First-principles data

[r2SCAN+rVV10] CuRu2OI6 (P2/m): ΔEf = -0.26 eV atom⁻¹
[r2SCAN+U+rVV10] bismuth iron oxide (BiFe3O6) (Pm): ΔEf = -1.56 eV atom⁻¹
[r2SCAN meta-GGA] CaFeAs2 (P21/m): ΔEf = -0.74 eV atom⁻¹
[r2SCAN+U] Fe9F31 (P-3m1): ΔEf = -2.32 eV atom⁻¹
[r2SCAN+rVV10] GaAlTeS (R3m): ΔEf = -0.64 eV atom⁻¹
[r2SCAN meta-GGA] scandium boride (Sc2B) (P6_3/mmc): ΔEf = -0.43 eV atom⁻¹
[r2SCAN meta-GGA] BeGa2SiN4 (Pc): ΔEf = -1.01 eV atom⁻¹
[r2SCAN meta-GGA] ScPtZn2 (Fm-3m): ΔEf = -0.73 eV atom⁻¹
[r2SCAN meta-GGA] gadolinium indium oxide (GdIn2O4) (R3m): ΔEf = -2.38 eV atom⁻¹
[r2SCAN meta-GGA] samarium iron oxide (SmFeO3) (R3c): ΔEf = -2.75 eV atom⁻¹; vs measured: SmFeO3 (Pnma): formation enthalpy = -1367 kJ/mol (compiled experimental thermochemistry)
[r2SCAN+rVV10] CoGeNS2 (P4/mmm): ΔEf = -0.17 eV atom⁻¹
[r2SCAN meta-GGA] Cs20P6SI14 (P-3): ΔEf = -1.40 eV atom⁻¹
[r2SCANh] RbNaLaTaO5 (P4/nmm): ΔEf = -3.01 eV atom⁻¹
[BEEF-vdW] LaCuAl (P-62m): ΔEf = -0.39 eV atom⁻¹
[r2SCAN+rVV10] Cr6SbSe5 (P-62m): ΔEf = -0.57 eV atom⁻¹
[r2SCAN meta-GGA] manganese zirconium nitride (MnZr3N5) (P6_3/mmc): ΔEf = -1.46 eV atom⁻¹
[r2SCAN+rVV10] Sr5B2C4 (P4/m): ΔEf = -0.02 eV atom⁻¹
[r2SCAN meta-GGA] manganese osmium oxide (Mn2Os2O7) (I4_122): ΔEf = -1.41 eV atom⁻¹
[HSE06 hybrid DFT] lithium vanadium oxide (Li2V3O5) (P4_2/m): ΔEf = -2.51 eV atom⁻¹
[r2SCAN+rVV10] yttrium iron sulfide (Y2FeS4) (Cmc2_1): ΔEf = -1.83 eV atom⁻¹
[r2SCAN meta-GGA] Si3BN5 (R-3): ΔEf = -1.18 eV atom⁻¹
[r2SCAN meta-GGA] Co3Ni (Pm-3m): ΔEf = -0.01 eV atom⁻¹
[r2SCAN meta-GGA] wurtz-stannite Ag2ZnSiS4: ΔEf = -0.60 eV atom⁻¹
[HSE06 hybrid DFT] AlTiTaO6 (P321): ΔEf = -3.09 eV atom⁻¹